Calculated properties

rev-vdW-DF2 run on CaTlSCl [No. 160], 2D sheet, 2L (remark: doubtful) finished: ionization energy = 7.10 eV
hybrid DFT (HSE06) run on CaMgAl [No. 189] (remark: doubtful: it includes the strain energy of another functional's geometry) finished: formation energy from the elements = -0.17 eV atom⁻¹
hybrid DFT (HSE06) run on Sc₆N₅ [No. 12], (110) face, 13.6 Å thick film (remark: doubtful: it includes the strain energy of another functional's geometry) finished: surface energy σ = 2.22 J/m²
DFT (r2SCAN) run on HfTi2AlN [Cmcm], (110) surface, 6.0 Å film finished: calculated band gap Eg = 0.00 eV
HSEsol+SOC run on AgBi₂S₃F [No. 11], (010) face, 3.9 Å thick film finished: CBM depth below vacuum = 3.90 eV
DFT (PBEsol) run on Ta₅Mo₃ [No. 107], tantalum-site vanadium (site 1 of 4), on 1 of 20 sublattice sites finished: ΔE_sub = 0.28 eV
HISS run on GdSi [No. 62], (010) face, 7.7 Å thick film finished: electronic density of states near the Fermi level (within about 0.2 eV) = 0.259 states/eV per atom, spin polarisation near the Fermi level = 68.35 %, highest spin moment of any atom = 7.317 μB
DFT (r2SCAN) run on La₂PdGe₂ [No. 12] finished: unit-cell parameter a = 11.14 Å, length of lattice vector b = 4.435 Å, c-axis lattice parameter = 11.34 Å
MACE-MPA-0+D3(BJ) (machine-learned potential) run on Si₃GeS₈ [No. 121] finished: formation energy from the elements = -0.61 eV atom⁻¹
mBEEF run on Mg₂HfZn₃ [No. 123], (110) face, 8.9 Å thick film finished: vacuum work function = 4.00 eV
hybrid DFT (HSE06) run on VW₅Mo₆ [No. 71], (001) face, 6.6 Å thick film finished: electronic density of states near the Fermi level (within about 0.2 eV) = 0.681 states/eV per atom
HISS run on Ag₅Al [No. 59], aluminum-site germanium, on 1 of 4 sublattice sites finished: electronic density of states near the Fermi level (within about 0.4 eV) = 0.240 states/eV per atom
DFT (r2SCAN) run on HfZr₂Se₂Te₄ [No. 1], tellurium-site antimony (site 1 of 4), on 1 of 16 sublattice sites (remark: doubtful: it includes the strain energy of another functional's geometry) finished: ΔE_sub = 1.58 eV
DFT (r2SCAN) run on Rb2TeO2F4 [I4/m], Cs substituting for Rb, 1 in 8 finished: unit-cell parameter a = 5.972 Å, c-axis lattice parameter = 9.823 Å, average bond length at the dopant site (8 nearest neighbors) = 3.121 Å, per-atom volume change ΔV/V0 = 1.555 %
vdW-DF2 run on AuCu₂NiSn₂ [No. 12], (100) face, 19.5 Å thick film (remark: doubtful: it includes the strain energy of another functional's geometry) finished: surface energy σ = 0.31 J/m²
DFT (PBEsol) run on Ba₂CaS₃ [No. 71], (001) face, 13.0 Å thick film finished: calculated band gap Eg = 1.96 eV
HLE17 run on Ti₄ZnGe₇ [No. 119], neutral germanium on the titanium site (10-fold site), 48 atoms/cell finished: electronic density of states near the Fermi level (within about 0.4 eV) = 0.471 states/eV per atom
PBEsol+D3(BJ) run on Ga4As3Sb [Pmm2], Sn substituting for As (site 1 of 2), 1 in 12 (remark: doubtful: it includes the strain energy of another functional's geometry) finished: ΔE_sub = 1.02 eV
r2SCAN+D4 run on BaMgB₂O₅ [No. 5], barium-site rubidium, on 1 of 6 sublattice sites (remark: doubtful: it includes the strain energy of another functional's geometry) finished: ΔE_sub = 5.38 eV
DFT (PBEsol) run on Ba2PdO3 [Immm], (001) surface, 6.6 Å film finished: electronic density of states near the Fermi level (within about 0.2 eV) = 0.158 states/eV per atom
optB86b-vdW+SOC run on IrCoGe₂ [No. 225], (110) face, 4.2 Å thick film (remark: doubtful: it includes the strain energy of another functional's geometry) finished: surface energy σ = 1.03 J/m²
DFT (PBEsol) run on Co6Pd [I4/mmm], (100) surface, 6.3 Å film finished: surface energy σ = 2.64 J/m²
hybrid DFT (HSE06) run on YGe₃ [No. 63] finished: calculated band gap Eg = 0.00 eV
DFT-LDA run on antiferrodistortive SrTiO₃, titanium-site magnesium, on 1 of 8 sublattice sites finished: calculated widest band gap in the vicinity of the Fermi level = 1.774 eV, calculated E_LUMO − E_HOMO = 0.000 eV [measured: undoped SrTiO3 (perovskite, I4/mcm): band gap = 3.26 eV (single crystal, 3 K, optical absorption)]